Computed values

Crystal; Space group; System; lab value; Functional; Volume [Å³ per atom]
Mn4SeS3; P3m1; -; -; DFT-r2SCAN; 22.2
Ba2BeAs2; Pnnm; -; -; r2SCAN+rVV10; 32.5
Ca3Mn2O7; Cmc21; -; volume 11.10 Å³/atom (298 K, diffraction); r2SCAN+U; 11.1
NbFe intermetallic; Pm-3m, cubic; without spin polarization; -; DFT-r2SCAN; 14.0
nickel ditelluride (NiTe2); Pa-3, cubic; -; NiTe2 (P-3m1): volume 22.94 Å³/atom (diffraction); DFT-r2SCAN; 22.6
Cu2MgZrO4 (copper magnesium zirconium oxide); I-4m2, tetragonal; -; -; r2SCANh; 10.9
ZrMn; P4/mmm; -; -; DFT-r2SCAN; 18.9
Rb2Bi2SnS6 (rubidium bismuth tin sulfide); P-3, trigonal; -; -; DFT-r2SCAN; 29.5
PrMg2PdSb (praseodymium magnesium palladium antimonide); I4/mmm, tetragonal; -; -; DFT-r2SCAN; 22.8
Li2SrSb2 (lithium strontium antimonide); I4/mmm, tetragonal; -; -; DFT-PBE; 25.7
AgCO3; C2/m, monoclinic; -; -; optB86b-vdW; 12.6
lithium titanium disulfide (LiTiS2); Fd-3m, cubic; -; LiTiS2 (P-3m1): volume 16.03 Å³/atom (diffraction); DFT-PBE; 15.9
willemite-II silicon nitride; -; -; Si3N4 (P63/m): volume 10.42 Å³/atom (diffraction); DFT-r2SCAN; 9.6
Ra(IO3)2; C2/c, monoclinic; -; -; DFT-PBE; 20.9
CdHfTeO6; R3, rhombohedral; -; -; r2SCAN+D3; 12.7
lutetium oxide (Lu2O3); R-3c, rhombohedral; -; Lu2O3 (I213): volume 13.94 Å³/atom (diffraction); DFT-PBE; 13.9
Ag2FeNbO6 (silver iron niobium oxide); R3, rhombohedral; -; -; DFT-PBE; 12.7
BaGe2; P4332; -; BaGe2 (I41/amd): volume 27.76 Å³/atom (diffraction); DFT-r2SCAN; 27.9
Heusler Co2HfSn; Fm-3m, cubic; -; volume 15.03 Å³/atom (diffraction); DFT-PBE; 15.3
LiMnCoSb; F-43m; -; -; DFT-PBE; 13.9
dolerophanite (copper oxysulfate); -; -; volume 11.94 Å³/atom (diffraction); DFT-PBE; 12.6
orthorhombic SrCuO2; -; -; -; DFT-r2SCAN; 14.2
BaZnBiAs; I4/mmm; no spin; -; DFT-r2SCAN; 28.7
orthorhombic NaClO4; Cmcm; -; volume 13.58 Å³/atom (diffraction); r2SCAN+rVV10; 12.7